Simulation summary

- Cs2PbF6 in P-3m1, at 1.5 GPa: r²SCAN (remark: without LO-TO splitting) highest phonon wavenumber at q = 0 (without LO–TO splitting) 509 cm^-1
- Nb4Ni in C2/m, on the lattice of Nb4Pd: r²SCAN (remark: without LO-TO splitting) highest phonon wavenumber at q = 0 (without LO–TO splitting) 210 cm^-1
- orthorhombic CaAl₂Te₂Se₂ in Pnc2, no. 30, in the unit cell of SrAl₂Te₂Se₂: r²SCAN (remark: without LO-TO splitting) highest phonon wavenumber at q = 0 (without LO–TO splitting) 407 cm^-1
- trigonal ZrSn₂S₃Se₃ in P3m1, no. 156, +1% biaxial (0001) strain at constant perpendicular cell length: PET-OMat-S+D3(BJ) (machine-learned potential) (remark: without LO-TO splitting) highest phonon wavenumber at q = 0 (without LO–TO splitting) 315 cm^-1
- tetragonal Ni-Cu-In compound Ni₂CuIn in P4/mmm, no. 123: GGA-PBEsol (remark: without LO-TO splitting) highest phonon wavenumber at q = 0 (without LO–TO splitting) 250 cm^-1
- scheelite lutetium orthovanadate, +1% biaxial (110) strain at constant perpendicular cell length: r²SCAN (remark: without LO-TO splitting) highest phonon wavenumber at q = 0 (without LO–TO splitting) 833 cm^-1; vs experimental value: unstrained LuVO4 (I41/a): highest zone-centre phonon 830 cm⁻¹ (Raman)
- trigonal CdTiSO₆ in P312, no. 149: PET-OMAD-S+D3(BJ) (machine-learned potential) (remark: without LO-TO splitting) highest phonon wavenumber at q = 0 (without LO–TO splitting) 747 cm^-1
- tetragonal strontium copper zinc oxide Sr₂CuZnO₄ in P4/mmm, no. 123: SevenNet-l3i5 (machine-learned potential) (remark: without LO-TO splitting) highest phonon wavenumber at q = 0 (without LO–TO splitting) 726 cm^-1
- cubic gold tin antimonide AuSnSb in P2₁3, no. 198: HSE (remark: without LO-TO splitting) highest phonon wavenumber at q = 0 (without LO–TO splitting) 163 cm^-1
- InGa3As4 in Pmm2, -0.5% biaxial strain in the (010) plane: GGA-PBEsol (remark: without LO-TO splitting) highest phonon wavenumber at q = 0 (without LO–TO splitting) 263 cm^-1
- hexagonal NaBrF₂ in P6₃/mmc, no. 194: GGA-PBEsol (remark: without LO-TO splitting) highest phonon wavenumber at q = 0 (without LO–TO splitting) 520 cm^-1
- PdNiO2 in R-3m, -0.5% biaxial strain in the (0001) plane: HSE (remark: without LO-TO splitting) highest phonon wavenumber at q = 0 (without LO–TO splitting) 644 cm^-1
- rhombohedral AsRhF₆ in R-3, no. 148: GGA-PBEsol (remark: without LO-TO splitting) highest phonon wavenumber at q = 0 (without LO–TO splitting) 527 cm^-1
- Ba4SSe3 in Cmmm, +2.4% biaxial strain in the (100) plane, other dimensions held: GGA-PBEsol (remark: without LO-TO splitting) highest phonon wavenumber at q = 0 (without LO–TO splitting) 165 cm^-1
- monoclinic cobalt silver telluride CoAgTe₄ in P2/m, no. 10, P = 1 GPa: LDA (remark: without LO-TO splitting) highest phonon wavenumber at q = 0 (without LO–TO splitting) 246 cm^-1
- rhombohedral CaZn₄S₄Se in R3m, no. 160: GGA-PBEsol (remark: without LO-TO splitting) highest phonon wavenumber at q = 0 (without LO–TO splitting) 372 cm^-1